Computed values

crystal; space group; system; theory; remark; result; observed
SnGeO4; Pnc2; -1.5% biaxial strain in the (001) plane; r2SCAN meta-GGA; doubtful; hole mass (harmonic mean over directions) 2.391 m_e; -
CdPbSe2; I4/mcm; -; r2SCAN meta-GGA; -; hole mass (harmonic mean over directions) 0.294 m_e; -
aluminum tantalate (AlTaO4); P-4m2; external pressure of 4.5 GPa; DFT (PBE); doubtful; hole mass (harmonic mean over directions) 1.057 m_e; -
zirconium disulfide (ZrS2); Pca2_1; [100] axis strained uniaxially by +1.5%; GFN1-xTB (tight binding); -; "hole mass (harmonic mean over directions) 0.758 m_e; energy relative to the unstrained cell 1.217 meV/atom; uniaxial stress, positive in tension 1.236 GPa"; -
tetragonal strontium magnesium tungstate; -; under biaxial strain of -2% in the (001) plane; DFT (PBEsol); doubtful; hole mass (harmonic mean over directions) 5.956 m_e; -
tungstenite (tungsten disulfide); P6_3/mmc; [11-20] axis strained uniaxially by -2.25%; r2SCAN+D3(BJ); -; "hole mass (harmonic mean over directions) 0.676 m_e; energy relative to the unstrained cell 7.358 meV/atom; uniaxial stress, positive in tension -5.974 GPa"; WS2 (single layer, P63/mmc): hole mass = 0.4 m_e (monolayer, film, 110 K, ARPES)
HgCd2F6; P-3m1; under biaxial strain of -3% in the (0001) plane; DFT-LDA; -; hole mass (harmonic mean over directions) 2.803 m_e; -
Pb2Cs2Cl3IBr2; Pmm2; under biaxial strain of +1% in the (001) plane; DFT (PBE); -; hole mass (harmonic mean over directions) 0.178 m_e; -
SnGe2SiO8; Imm2; external pressure of 8 GPa; DFT (PBEsol); -; hole mass (harmonic mean over directions) 1.262 m_e; -
Zn2HgCdS4; P3m1; -; DFT-LDA; -; hole mass (harmonic mean over directions) 0.308 m_e; -
Sn5MgO6; P4mm; under biaxial strain of -1.5% in the (001) plane; PBE+D3(BJ); doubtful: the gap is so narrow that the bands may be inverted; hole mass (harmonic mean over directions) 1.137 m_e; -
cubic K2SiF6; Fm-3m; -; r2SCAN+D3(BJ); doubtful; hole mass (harmonic mean over directions) 6.471 m_e; -
baddeleyite-type TaNO; -; [100] axis strained uniaxially by +3%; DFT (PBE); doubtful; hole mass (harmonic mean over directions) 1.163 m_e; -
MgZnO2; R-3m; -; r2SCAN meta-GGA; -; hole mass (harmonic mean over directions) 1.116 m_e; -
27R-SiC; R3m; +1.6% uniaxial strain along [11-20]; DFT (PBEsol); -; "hole mass (harmonic mean over directions) 0.574 m_e; energy relative to the unstrained cell 3.623 meV/atom; uniaxial stress, positive in tension 7.170 GPa"; unstrained SiC (phase not stated): hole mass = 1 m_e
Sn2TiZrS8; -; two-dimensional structure, under an in-plane biaxial strain of +1.5%; DFT (PBEsol); -; "hole mass (harmonic mean over directions) 0.639 m_e; energy relative to the unstrained cell 3.561 meV/atom; mean in-plane stress, positive in tension 1.180 N/m"; -
AlBAsSb; R3m; -; DFT (PBEsol); -; hole mass (harmonic mean over directions) 0.216 m_e; -
PbHgTe2; R3m; -; r2SCAN+D3(BJ); -; hole mass (harmonic mean over directions) 0.422 m_e; -
Zn5MgO6; P-3m1; -; WC; -; hole mass (harmonic mean over directions) 1.077 m_e; -
ordered Mg0.25Zn0.75S; Pmm2; under biaxial strain of +3% in the (001) plane; DFT (PBE); -; "hole mass (harmonic mean over directions) 0.458 m_e; energy relative to the unstrained cell 8.270 meV/atom; mean in-plane stress, positive in tension 2.103 GPa"; -
PbFCl-type bismuth oxide bromide; -; under biaxial strain of +2.4% in the (001) plane; r2SCAN meta-GGA; -; hole mass (harmonic mean over directions) 1.193 m_e; -
InAl2ScO6; R3; -; DFT (PBE); -; hole mass (harmonic mean over directions) 2.139 m_e; -
zinc aluminate spinel; -; under biaxial strain of +3% in the (001) plane; DFT (PBE); doubtful; hole mass (harmonic mean over directions) 0.939 m_e; -
YScAlN3; Cm; -; DFT (PBEsol); -; hole mass (harmonic mean over directions) 0.402 m_e; -
ordered Sc0.5Ga0.5N; R-3m; fixed ScAlN2 cell; DFT (PBE); -; hole mass (harmonic mean over directions) 0.617 m_e; -
AlIn3Sc4N8; Pm; -; mBJ; -; hole mass (harmonic mean over directions) 0.583 m_e; -
GaAl2N2P; P21; +3% uniaxial strain along [100]; GLLB-SC; -; hole mass (harmonic mean over directions) 0.560 m_e; -
TiZrSr2O6; Fm-3m; under biaxial strain of +2% in the (111) plane; r2SCAN meta-GGA; -; "hole mass (harmonic mean over directions) 1.273 m_e; energy relative to the unstrained cell 10.05 meV/atom; mean in-plane stress, positive in tension 6.298 GPa"; -
AlGaO3; Cm; [010] axis strained uniaxially by +1%; DFT (PBE); -; "hole mass (harmonic mean over directions) 3.617 m_e; energy relative to the unstrained cell 0.833 meV/atom; uniaxial stress, positive in tension 2.789 GPa"; -
Ti2ZrHfO8; Cmm2; [100] axis strained uniaxially by +1%; r2SCAN meta-GGA; -; "hole mass (harmonic mean over directions) 2.514 m_e; energy relative to the unstrained cell 1.418 meV/atom; uniaxial stress, positive in tension 3.886 GPa"; -
In3GaSc2N6; Cm; -; DFT (PBE); doubtful; hole mass (harmonic mean over directions) 0.514 m_e; -
SnBa3S5; I4/mcm; under biaxial strain of +3% in the (001) plane; revPBE; -; hole mass (harmonic mean over directions) 0.769 m_e; -